A (11-20)-oriented surface of Nb2Hf (P-3m1) (4.7 Å thick layer) was studied in PBEsol, where its avg. NN distance rNN equals 2.679 Å, its slab thickness between the outermost nuclei equals 2.509 Å and its separation of the closest pair of atoms equals 2.616 Å. When HgS (F-43m) is measured, the volume is 25.05 Å³/atom (diffraction). beta-HgS (F-43m) was studied in SevenNet-0 (machine-learned potential), where its atomic volume equals 27.1 A^3/atom. Within PBEsol, TlScRb2Cl6 (Fm-3m) is found to have a mass density of 3.263 g cm⁻³, an avg. NN distance rNN of 2.793 Å, a lattice parameter along the a axis of 10.88 Å and an average distance from Rb to its 12 nearest neighbors of 3.856 Å. Within PBE, a (110)-oriented surface of TiHf3C2N2 (P4mm) (11.4 Å thick layer) is found to have a WF of 3.01 eV. Within PBE, Ti4NbZrHf2Si8 (Pmm2) is found to have an average distance from Hf to its 12 nearest neighbors of 2.877 Å. Within HSE06@PBE, a (001)-oriented surface of neighborite (MgNaF3) (5.4 Å thick layer) is found to have a calculated minimum direct band gap of 7.821 eV. Within LAK, the neutral Na vacancy in NaKSb2O6 (R3) (supercell of 40 atoms) is found to have a total spin magnetic moment of the cell of 1 μB and a largest on-site spin moment of 0.067 μB. A Cu-for-Ni substitution in Al3Ni (P-6m2) (25% Cu doping) was studied in PBE, where its density of states within about 0.4 eV of the Fermi energy equals 0.420 states/eV per atom. When SnSe (orthorhombic (GeS-type, Pnma)) is measured, the electron affinity is 4.03 eV ((100) face, photoemission plus optical absorption). An isolated sheet of alpha-SnSe (3L) was studied in MS2, where its CBM depth below vacuum equals 3.65 eV. Within PBE, S substituting for F (site 2 of 3) in Li6F5Cl (P2/m) (1 in 10) (remark: doubtful: the moment doesn't fit the electron count, so bands are partly filled on this k-mesh) is found to have a total spin magnetic moment of the cell of 0.759 μB and a largest on-site spin moment of 0.351 μB. Within MACE-MPA-0 (machine-learned potential), Zn4Li4AsP3 (P-43m) is found to have a bulk modulus B of 69 GPa. Within PBEsol, a (10-10)-oriented surface of Ga4In2Au3 (P-3m1) (7.7 Å thick layer) is found to have an avg. NN distance rNN of 2.620 Å, a slab thickness between the outermost nuclei of 6.576 Å and a separation of the closest pair of atoms of 2.545 Å. A sheet of Ge4Se3Te (Cmc21) (1 layer) was studied in HSE06@PBE, where its valence band maximum below the vacuum level equals 4.57 eV. Within PBEsol, Al3YP2N2 (Cm) is found to have a harmonic mean of the directional hole effective masses of 0.502 m0 and an E_mix (ref. YAl3N4 and YAl3P4, both Cm) of 35.24 meV/atom. LuScTaNbO8 (P2) was studied in PBE, where its transverse sound velocity vt of the polycrystalline aggregate equals 2.912 km s⁻¹ and its elastic-constant Debye temperature TD equals 420.9 K. A (001)-oriented surface of PtW (Pmma) (15.0 Å thick layer) was studied in PBE, where its density of states within about 0.2 eV of the Fermi energy equals 0.763 states/eV per atom. Within PBEsol, In4GaAs5 (Imm2) is found to have an E_form of -0.21 eV per atom. A (11-20)-oriented surface of Sn3CGe2 (P3m1) (6.1 Å thick layer) was studied in r2SCAN, where its surface energy σ equals 0.47 J/m². Within LDA, the (0001) surface of Ni2In3 (P-3m1) (15.8 Å film) is found to have a WF of 4.47 eV. In the lab, TiHfO4 (orthorhombic, Pbcn) shows an optical gap of 3.42 eV (film, annealed, indirect allowed transition, XPS Hf:Ti 0.38:0.62, optical absorption). The neutral O vacancy (site 1 of 4) in TiHfO4 (C2/m) (supercell of 36 atoms) was studied in HSEsol, where its calculated largest Eg near the Fermi energy equals 3.126 eV and its calculated highest occupied to lowest unoccupied eigenvalue gap equals 1.591 eV. Within PBEsol, a (101)-oriented surface of CuO (P42/mmc) (5.0 Å thick layer) is found to have an avg. NN distance rNN of 1.837 Å, a slab thickness between the outermost nuclei of 3.487 Å and a separation of the closest pair of atoms of 1.813 Å. Cd3ZnSe4 (I-42m) was studied in PBE+D3(BJ), where its Voigt–Reuss–Hill shear modulus equals 15.60 GPa and its VRH-averaged elastic modulus E equals 40.32 GPa. Within MACE-MPA-0+D3(BJ) (machine-learned potential), Hf2GeN2O3 (Cmc21) is found to have a bulk modulus B of 137 GPa. A Cd-for-Ge substitution in Ni2Ge (P63/mmc) (16.7% Cd doping) was studied in PBE, where its lattice parameter along the a axis equals 4.081 Å, its unit-cell parameter c equals 5.099 Å, its average distance from the dopant site to its 11 nearest neighbors equals 2.642 Å and its relative change in mean atomic volume equals 2.787 %. Measurements on bulk GaSb (zinc-blende, F-43m) find a band gap of 0.68 eV (direct). A (110)-oriented surface of GaSb (17.3 Å thick layer) was studied in PBE, where its calculated VBM–CBM gap equals 0.52 eV. Within PBEsol, a neutral Ti-on-Hf antisite in TiHfC2 (P4/mmm) (relative to the pure elements, supercell of 32 atoms) is found to have an E_form of 0.19 eV. Within PBE+D3(BJ), a sheet of SbVSe4 (P2/m) (1 layer) (remark: doubtful) is found to have an avg. NN distance rNN of 2.559 Å and a b of 6.609 Å. HgCdRb2F6 (Fm-3m) was studied in SevenNet-0 (machine-learned potential), where its elastic-constant Debye temperature TD equals 222.5 K. Within PBE, a (11-20)-oriented surface of GeSi2 (P3m1) (H-terminated 7.8 Å slab) is found to have a valence band maximum below the vacuum level of 4.45 eV. SnPb4Se4Te (R3m) was studied in MACE-MPA-0 (machine-learned potential), where its lowest ω_opt(Γ) (< 0 if imaginary) equals 28.19 1/cm. When MoWS4 (alloy, P63/mmc) is measured, the band gap is 1.4 eV (photoluminescence at ambient conditions). MoWS4 (Cm) was studied in HSE06, where its calculated VBM–CBM gap equals 1.38 eV. Within PET-OMat-S+D3(BJ) (machine-learned potential), a neutral Al vacancy in LaYAl2O6 (R32) (40-atom cell, from the pure elements) is found to have an E_form of 12.03 eV.